First-principles data

With PET-OMAD-S (machine-learned potential), we obtain for B2 AgCd a volume per atom of 18.1 Å³ per atom. Experimentally, it has a volume of 18.46 Å³/atom (diffraction).